DFT results

Formula; Space group; Case; Theory; Remark; Result; measured
SrAlGaSe4; Ama2; -; GGA-PBEsol; -; static relative permittivity 10.3; -
ordered Hf0.5Zr0.5S2; P-3m1; ε_biax = +2.25% in the (0001) plane; r2SCAN+D3(BJ); -; theoretical energy gap 1.29 eV; -
Ti3WPt2; P4/mmm; -; HSE; doubtful: it includes the strain energy of another functional's geometry; formation energy from the elements -0.70 eV/atom; -
In3GaAs3Sb; R3m; -; GGA-PBEsol; -; "elastic constant C44 23.92 GPa; Voigt-Reuss-Hill Poisson ratio ν_VRH 0.286; calculated Vickers hardness (empirical relation) 4.105 GPa; v_L (polycrystal) 4.031 km/s; v_t (polycrystal) 2.207 km/s; Debye temperature derived from elastic moduli 240.4 K"; -
Cd2HgZn3S6; P3m1; +1% biaxial strain in the (10-10) plane; r²SCAN; doubtful; "average high-frequency dielectric constant 5.976; static refractive index n(0) averaged over directions 2.445"; -
Mg2IrAl3; R-3m; -; PBEsol+SOC; -; N(E) within ~0.2 eV of E_F 0.348 states/eV per atom; -
Rb2TeO3; P321; -1.5% biaxial strain in the (0001) plane; HSE; -; average volume per atom 23.2 Å^3/atom; unstrained Rb2TeO3 (C2/m): volume 22.73 Å³/atom (diffraction)
Ru5Ni; P-6m2; +2.4% axial strain in the [1-100] direction; r²SCAN; -; lowest Γ-point phonon frequency excluding acoustic modes (imaginary reported as negative) 80.93 cm^-1; -